DFT results

Compound  Space group  System  Method  Volume per atom [Å³/atom]  measured
C<sub>4</sub>H<sub>8</sub>N<sub>10</sub>O<sub>8</sub>  P-1, #2  at a pressure of 2 GPa  r2SCAN+D4  8.7  C4H8N10O8 (P-1) at ambient pressure: volume = 9.79 Å³/atom (296 K, diffraction)
Ti4N  Cmce  -  MACE-MPA-0 (machine-learned potential)  14.5  -